DFT results

| Compound | Space group | Case | Theory | Remark | Calculated band gap [eV] | observed |
|---|---|---|---|---|---|---|
| CdHgTe<sub>2</sub> | R3m | (11-20)-oriented surface, slab thickness = 6.9 Å | HSE06 hybrid DFT | - | 1.7 | - |
| PbS<sub>2</sub>Sn | P2<sub>1</sub>/m | two-dimensional crystal, 1-layer | HSE06 hybrid DFT | - | 2.1 | bulk PbS2Sn (Pnma): optical gap 1.05 eV |
| GeP | - | two-dimensional crystal | HSE06 hybrid DFT | - | 2.3 | - |
| O<sub>3</sub>PbSe | P2<sub>1</sub>/m | - | HSE06@PBE | - | 3.9 | band gap 3.17 eV |
| α-Ga<sub>2</sub>O<sub>3</sub> | R-3c | (0001)-oriented surface, slab thickness = 4.5 Å | PBE0@PBE | - | 4.9 | bulk Ga2O3 (α, corundum, R-3c): band gap 5.1 eV |
| As<sub>4</sub>CdMgSi<sub>2</sub> | I-4 | - | PBE0 | - | 2.6 | - |
| AlGeLa | I4<sub>1</sub>md | (110)-oriented surface, slab thickness = 6.2 Å | DFT-LDA | - | 0.0 | bulk AlGeLa (I41md): band gap 0 eV (a metal, no gap) |
| 3R-MoS<sub>2</sub> | R3m | two-dimensional crystal, 1-layer | non-SCC DFTB+LJ (tight binding) | - | 1.9 | - |
| Li4Se3S | P3m1 | - | DFT-LDA | doubtful: the gap is so narrow that the bands may be crossed or inverted | 0.1 | - |
| Na<sub>4</sub>O<sub>4</sub>Si | P-1 | - | HSE06 hybrid DFT | - | 5.0 | - |
| BaO<sub>6</sub>SrTi<sub>2</sub> | Fm-3m | - | GW (G₀W₀@PBE) | - | 3.4 | Ba0.5Sr0.5TiO3 (alloy, Pm-3m): optical gap 3.96 eV (film) |
| yuanjiangite (AuSn) | - | (10-10)-oriented surface, slab thickness = 11.3 Å | PBE+D3(BJ) | - | 0.0 | bulk AuSn (B8_1, P63/mmc): band gap 0 eV (a metal, no gap) |